Formula	Space group	experiment	Functional	Result
Y5AsTe5	C2/m	-	r2SCAN+rVV10	states at Fermi level with spin-orbit coupling 0.33 per eV per atom
NaCuAsO4	P21/c	volume = 12.06 Å³/atom (293 K, diffraction)	DFT-r2SCAN	volume 12.0 Å³ per atom
ScZr$_3$Co$_4$	#47	-	DFT-r2SCAN	net moment 0.40 μB per atom
C$_{14}$H$_{18}$CuMo$_4$N$_{10}$O$_{13}$	#2	-	r2SCAN+rVV10	electrons per atom (filled shells, O 2p) 4.7; band centre from the valence band top (filled shells, O 2p) -2.93 eV; electrons per atom (filled shells, N 2p) 3.4; band centre from the valence band top (filled shells, N 2p) -5.09 eV; electrons per atom (filled shells, H 1s) 0.6; band centre from the valence band top (filled shells, H 1s) -5.50 eV
BaSmCuTeSe2	Cmcm	-	r2SCAN+rVV10	energy of formation -1.70 eV per atom
KScSn$_2$Br$_8$	#10	-	DFT-r2SCAN	r2SCAN gap without the coupling 2.28 eV
NpVF$_6$	#225	-	r2SCAN+U	site moments (Np) 2.70 μB; site moments (V) 2.19 μB
V$_4$Pd$_5$Pt$_4$	#87	-	DFT-r2SCAN	energy of formation -0.40 eV per atom